Calculated properties

1. cubic perovskite SRO, 2.5 GPa: DFT-PBE unit-cell parameter a 3.943 angstrom, mass density 6.411 g/cm³, avg. NN distance r$_{NN}$ 2.135 angstrom, shortest Sr nearest-neighbour distance 2.788 angstrom, longest Sr–X distance (X = first-shell neighbor) 2.788 angstrom, ΔV/V$_{0}$ -1.497 %; vs expt.: SrRuO3 (orthorhombic, Pnma) at ambient pressure: density = 6.484 g/cm³
2. Zr$_{3}$TaC$_{4}$ (zirconium tantalum carbide) in Pm$\bar{3}$m: MACE-MPA-0 (machine-learned potential) E$_{f}$ -0.83 eV per atom
3. V$_{6}$AsN$_{2}$ in P312: DFT-r2SCAN electronic density of states near the Fermi level (within about 0.2 eV) 0.662 states/eV per atom
4. ferroelectric sodium nitrite: CHGNet 0.3.0 (machine-learned potential) (remark: doubtful: it relaxed to a cell whose proportions differ from the given one's by over 8%) average volume per atom 14.0 Å³ per atom; vs expt.: volume = 13.83 Å³/atom (diffraction)
5. Zn2SnSiO6 in R3, +2% biaxial strain in the (0001) plane: DFT-PBE CBM effective mass 0.22 m_e
6. rock salt indium nitride, -0.75% (001) biaxial strain: DFT-PBEsol (remark: without LO-TO splitting) top zone-centre optical mode 305 cm^-1; vs expt.: InN (F-43m): highest zone-centre phonon = 457 cm⁻¹ (film, Raman scattering)
7. CuInSe2 in P-4m2, at 0.5 GPa: HSEsol calculated VBM–CBM gap 0.61 eV; vs expt.: CuInSe2 (chalcopyrite, I-42d) at ambient pressure: band gap = 1.01 eV (quoted experimental gap-composition relation)
8. rock salt vanadium nitride in Fm$\bar{3}$m: DFT-r2SCAN average volume per atom 8.7 Å³ per atom; vs expt.: volume = 8.79 Å³/atom (diffraction)
9. Mg$_{5}$Cd$_{3}$S$_{8}$ (magnesium cadmium sulfide) in P$\bar{4}$: WC average volume per atom 23.7 Å³ per atom
10. hafnium titanate in I$\bar{4}$m2, 5 GPa: vdW-DF-cx lowest zone-center optical phonon frequency (negative if imaginary) -70.92 cm^-1
11. GeHfO$_{4}$ in P$\bar{3}$m1, 2 GPa: DFT-PBE c-axis lattice parameter 10.26 angstrom, mass density 3.438 g/cm³, ⟨d⟩ from the Hf site to its 4 NNs 1.925 angstrom
12. Al$_{5}$Sb$_{4}$Bi in R3m: DFT-PBEsol mass density 4.624 g/cm³, avg. NN distance r$_{NN}$ 2.677 angstrom, unit-cell parameter a 4.387 angstrom, c-axis lattice parameter 53.71 angstrom, ⟨d⟩ from the Al site to its 4 NNs 2.686 angstrom